DFT results

[r2SCAN+SOC] Hg₂Cd₂MgSe₅ [I4̄m2, No. 119]: E_f = -0.7 eV atom⁻¹
[DFT-PBEsol] Ge₆Se₂Te₃S [C2, No. 5], on the lattice of Sn6Se2Te3S: theoretical bandgap energy = 0.5 eV
[DFT-HSE06] BiAg₂AsO₆ [C2, No. 5], +2.4% uniaxial strain along [100]: strain energy = 3.770 meV per atom, applied uniaxial stress (σ > 0 for tension) = 3.739 GPa
[CAM-B3LYP] Ga₃InN₄ [P4̄3m, No. 215], +1% uniaxial strain along [110]: theoretical bandgap energy = 5.0 eV; vs observed: In0.25Ga0.75N (alloy, wurtzite, P63mc): band gap = 2.71 eV (film, spectroscopic ellipsometry)
[DFT-r2SCAN] SrLiN [P4₂/mmc, No. 131]: E_f = -0.6 eV atom⁻¹
[DFT-PBEsol] Sn₅S₄Te [C2/m, No. 12]: E_f = -0.4 eV atom⁻¹
[DFT-PBEsol] NaCl-type gallium monotelluride, -1% uniaxial strain along [111]: min. optical phonon freq. at Γ (imag. as negative) = 89.31 cm-1
[r2SCAN+D3(BJ)] K2CdFCl3 [Immm]: E_f = -2.2 eV atom⁻¹